| crystal | space group | case | method | remark | result | measured |
|---|---|---|---|---|---|---|
| FeBr2 | P-3m1 | - | r2SCAN0 | - | calculated band gap E_g 4.32 eV | - |
| wittichenite (Cu3BiS3) | - | - | DFT (LDA) | it relaxed far from the starting structure | volume 17.0 Å³ per atom | volume 19.26 Å³/atom (diffraction) |
| zinc-blende InSb | F-43m | - | SCAN | - | bulk modulus B_0 43 GPa | bulk modulus 47 GPa (zincblende) |
| CdI2-type CoBr2 | - | - | LDA, Reuss's bound, as under hydrostatic pressure | - | bulk modulus B_0 26 GPa | bulk modulus 24.9 GPa |
| scheelite-type WPbO4 | - | - | revPBE | - | bulk modulus B_0 57 GPa | bulk modulus 67 GPa |
| Os | P63/mmc | - | DFT-HSE06 | - | Debye temperature 502 K | Debye temperature 467 K (compiled low-temperature limit) |
| Ag2PdO2 | Immm | - | DFT-r2SCAN | - | cohesive energy 3.42 eV/atom | - |
| inverse spinel Fe2MgO4 | Imma | - | DFT-PBEsol | - | formation enthalpy -1.73 eV/atom | Fe2MgO4 (Fd-3m): formation enthalpy -349.9 kcal/mol (298 K) |
| Lu5Si3 | P63/mcm | - | r2SCAN+D4 | - | volume 22.1 Å³ per atom | volume 22.35 Å³/atom (diffraction) |
| Li2BeF4 | R-3 | - | r2SCANh | - | calculated minimum vertical gap between the valence and conduction bands 9.68 eV | - |
| barite-type CrBaO4 | - | - | vdW-DF3-opt2 | - | bulk modulus B_0 55 GPa | bulk modulus 53 GPa |
| hexagonal Pr2O3 | - | - | r2SCAN+D3 | - | volume 15.8 Å³ per atom | Pr2O3 (P321): volume 15.40 Å³/atom (diffraction) |
| ZnTmCsTe3 | Cmcm | on the r2SCAN+rVV10 structure | G0W0 from r2SCAN | 4f levels left out | calculated minimum vertical gap between the valence and conduction bands 2.74 eV | - |
| rock-salt KF | - | - | HSE06+D3 | - | calculated band gap E_g 8.43 eV | band gap 10.5 eV |
| PtGd | Pnma | - | optB86b-vdW | - | volume 22.4 Å³ per atom | volume 22.25 Å³/atom (diffraction) |
| B11 AgZr | P4/nmm | - | r2SCAN+D4 | - | formation enthalpy -0.11 eV/atom | - |
| BiAgP2Se6 | R-3 | - | B3LYP | it relaxed far from the starting structure | calculated minimum vertical gap between the valence and conduction bands 2.88 eV | smallest direct gap 1.67 eV (at 20 K, by thermoreflectance, on a thin flake) |
| Sm2O3 | C2/m | - | rVV10 | - | a-axis lattice constant 14.417 Å; cell length b 3.648 Å; unit cell dimension c 8.954 Å; interaxial angle β 100.07 deg | a = 14.16, b = 3.621, c = 8.84 Å (powder X-ray diffraction, on the paper's own axes) |
| rock-salt EuO | - | - | revPBE | - | local spin moment on Eu 6.62 μB | ordered moment 6.9 μB (rock salt, for Eu) |
| monteponite (CdO) | - | - | rVV10 | the same as without the splitting, since it is a metal in rVV10 | frequency of the highest optical mode at Γ with LO–TO splitting 239 cm^-1 | zone-centre LO phonon 527 cm⁻¹ (cubic) |
| ZnNa2Ge2Se6 | I4/mcm | - | DFT-r2SCAN | - | a-axis lattice constant 7.853 Å; unit cell dimension c 18.868 Å | a = 7.757, c = 18.734 Å (293 K, diffraction) |
| chalcopyrite AlAgSe2 | - | on the r2SCAN structure | G0W0 and the Wannier-Mott model, for the lowest exciton, which may be dark or indirect | with the binding by the Wannier–Mott model | calculated optical band gap energy 2.55 eV | band gap 2.55 eV (chalcopyrite) |
| beta-FeB | Pnma | - | rev-vdW-DF2 | - | formation enthalpy -0.38 eV/atom | formation enthalpy -71.1 kJ/mol (298 K) |
| In2La2BaS7 | Pbam | on the r2SCAN structure | HISS | - | calculated band gap E_g 2.63 eV | - |